DFT results

[r²SCAN+D3(BJ)] bismuth selenide (Bi3Se4) (#166): formation energy = -0.34 eV/atom; vs expt.: formation enthalpy -204.5 kJ/mol, or -0.3028 eV/atom (powder, 298 K, EMF of concentration cells)
[PET-MAD-S 1.6 (machine-learned potential)] Ra2TeH2 (#139): formation energy = -1.06 eV/atom
[r2SCAN] AgBC4P4 (#215): formation energy = 0.94 eV/atom
[PBEsol] Ca3NiAl3Si2 (P-62m): formation energy = -0.48 eV/atom
[LDA] CaMg5Y4 intermetallic (#123) (remark: doubtful: it includes the strain energy of another functional's geometry): formation energy = -0.07 eV/atom
[HSE06] lanthanum ruthenium boride (LaRu2B2) (#70) (remark: doubtful: it includes the strain energy of another functional's geometry): formation energy = -0.64 eV/atom
[r2SCAN] MnFeCo6Ni6 (P-6): formation energy = -0.06 eV/atom
[SCAN+rVV10] magnesium vanadium chloride (MgV2Cl6) (#12), free-standing 2D crystal, 1 layer (remark: not the ground state; doubtful: it includes the strain energy of another functional's geometry): formation energy = -1.87 eV/atom
[r2SCAN] Ta2CuCo3Al3 (Amm2): formation energy = -0.24 eV/atom
[r2SCAN] Mg3Sc4Al intermetallic (#123): formation energy = -0.17 eV/atom
[SCAN+rVV10] Sb2SeTe2 (#12) (remark: doubtful: it includes the strain energy of another functional's geometry): formation energy = -0.14 eV/atom
[r²SCAN+D3(BJ)] L21 TiCu2Al: formation energy = -0.35 eV/atom